CdZnTe₂ (space group P3m1), under uniaxial strain of +1.6% in the [11̄00] direction, other dimensions fixed
functional: GLLB-SC
m_e*: 0.10 m_0

HfZrVN3 (space group P3m1)
functional: BLYP
remark: doubtful: it includes the strain energy of another functional's geometry
E_form: -1.6 eV/atom

Li₆NbAsO₈ (space group P2)
functional: HSE06@PBE
calculated minimum vertical band gap: 5.397 eV

TaNbC₂ (space group P4/mmm)
functional: RPBE
E_form: -0.7 eV/atom

rock-salt NaBr (space group Fm-3m), +3% biaxial strain in the (001) plane
functional: PW91
lowest zone-centre optic mode frequency (negative when imaginary): 95.62 cm-1

InGaS3 (space group C2/m), +0.5% biaxial strain in the (001) plane
functional: r2SCAN meta-GGA
lattice parameter a: 16.55 angstrom
b lattice parameter: 3.792 angstrom
cell parameter along the c axis: 7.170 angstrom
density: 4.237 g/cc
average nearest-neighbour interatomic distance: 2.341 angstrom
shortest center-to-vertex distance in the In coordination polyhedron: 2.557 angstrom

Sn4S5Se3 (space group Cm), +1.6% uniaxial strain along [100]
functional: GGA-PBEsol
volume per atom: 25 A^3/atom

ScIn₂YN₄ (space group P3m1), -1.5% equibiaxial strain in (112̄0)
functional: HSE06 hybrid DFT
calculated VBM–CBM gap: 1.8 eV

L10 NiPt, ferromagnetic (110) planes stacked antiferromagnetically
functional: DFT-LDA
DOS within ~0.4 eV of E_F: 1.714 states/eV per atom
highest spin moment of any atom: 0.000 μ_B
measured: Ni0.5Pt0.5 (alloy, Fm-3m): ordered moment 0.28 μB (for Ni, magnetic diffuse neutron scattering)

Mg₂ZrSiO₆ (space group Pmm2), keeping the Mg₂ZrTiO₆ lattice
functional: GGA-PBEsol
average nearest-neighbour interatomic distance: 1.854 angstrom
average Si-site bond length (5 nearest neighbors): 1.816 angstrom

PtAuRuAl (space group Pmmm), at p = 9 GPa
functional: GGA-PBE
DOS within ~0.2 eV of E_F: 0.829 states/eV per atom
avg. Fermi velocity v_F: 3.896 10⁵ m/s

GeSi3O8 (space group P2/m), -1.6% uniaxial strain along [100]
functional: PET-OMat-S (machine-learned potential)
energy difference ΔE with respect to the unstrained lattice: 1.999 meV atom⁻¹
longitudinal stress in uniaxial tension (+) or compression (−): -4.763 GPa

CaFe₂PAs (space group I4mm), -3% [100] uniaxial strain
functional: GGA-PBEsol
volume per atom: 15 A^3/atom

SnSi₄C₅ (space group I4̄)
functional: AM05
remark: doubtful: it includes the strain energy of another functional's geometry
E_form: 0.0 eV/atom

YSc₂InN₄ (space group I4̄m2)
functional: DFT-LDA
lowest zone-centre optic mode frequency (negative when imaginary): 142.5 cm-1

CuHg₃ (space group Pm3̄m)
functional: GGA-PBEsol
lattice parameter a: 4.249 angstrom
density: 14.40 g/cc
average nearest-neighbour interatomic distance: 3.005 angstrom
shortest Hg–X distance (X any atom): 3.005 angstrom

SrHfC₄ (space group C2/m)
functional: GGA-PBEsol
density: 6.484 g/cc
average nearest-neighbour interatomic distance: 1.688 angstrom
lattice parameter a: 7.304 angstrom
b lattice parameter: 3.513 angstrom
cell parameter along the c axis: 7.097 angstrom
∠(a, c) of the conventional cell: 117.9 degrees

WMoO₆ (space group P4mm), at p = 9 GPa
functional: GGA-PBEsol
lattice parameter a: 5.242 angstrom
cell parameter along the c axis: 3.861 angstrom
density: 5.882 g/cc
average nearest-neighbour interatomic distance: 1.805 angstrom
longest center-to-vertex distance in the O coordination polyhedron: 1.879 angstrom
volumetric strain: -4.858 %

lithium orthoantimonate (space group I4/mmm), +0.8% equibiaxial strain in (001)
functional: r2SCAN meta-GGA
calculated minimum vertical band gap: 2.843 eV

InGa₂N₃ (space group P6₃mc), +1% [112̄0] uniaxial strain
functional: GFN1-xTB (tight binding)
volume per atom: 14 A^3/atom

Zn2SSe (space group P3m1), +2% biaxial strain in the (0001) plane
functional: PW91
harmonic mean of the directional hole effective masses: 0.340 m_0

La₂FeAlO₆ (space group P4/mmm), at p = 20 GPa
functional: GGA-PBE
volume per atom: 10 A^3/atom

La₂SSe₂ (space group P6̄m2), -1% equibiaxial strain in (101̄0)
functional: GGA-PBE
volume per atom: 35 A^3/atom

Cu2CoSnSe4 (space group Fmm2)
functional: DFT-LDA
net spin moment: 0.0 Bohr magnetons per atom

zinc aluminum selenide (space group Fd3̄m)
functional: PET-OMAD-S (machine-learned potential)
arithmetic mean of the Voigt and Reuss shear moduli: 36.55 GPa
aggregate Young's modulus Y (VRH): 93.78 GPa
elastic constant C11: 99.37 GPa
elastic constant C12: 58.29 GPa
elastic constant C44: 53.75 GPa
Poisson's ratio (Hill): 0.283

In₅GaTe₆, two-dimensional (2D) nanosheet
functional: DFT-LDA
ionisation energy: 5.6 eV

Si₃C₅, two-dimensional (2D) nanosheet, under an in-plane biaxial strain of +0.8%
functional: GGA-PBE
remark: doubtful
ionisation energy: 4.9 eV

Ta3Nb (space group Fm-3m)
functional: SevenNet-l3i5 (machine-learned potential)
bulk modulus: 191 GPa

Ti₇PdSi₈ (space group Pm)
functional: MACE-MPA-0 (machine-learned potential)
arithmetic mean of the Voigt and Reuss shear moduli: 65.48 GPa
aggregate Young's modulus Y (VRH): 169.2 GPa
Poisson's ratio (Hill): 0.292
isotropic aggregate V_P: 6.891 km/s
S-wave velocity of the polycrystalline material: 3.736 km/s
Debye temperature (elastic): 506.2 K

B20 ruthenium monosilicide
functional: MACE-MPA-0 (machine-learned potential)
volume per atom: 13 A^3/atom

Al₃B₅N₈ (space group Pmm2)
functional: DFT-LDA
remark: doubtful
harmonic mean of the directional hole effective masses: 1.094 m_0

Ba2CuWSe6 (space group I4/m)
functional: GGA-PBEsol
density: 6.605 g/cc
average nearest-neighbour interatomic distance: 2.633 angstrom
lattice parameter a: 6.583 angstrom
cell parameter along the c axis: 11.55 angstrom
average W-site bond length (6 nearest neighbors): 2.523 angstrom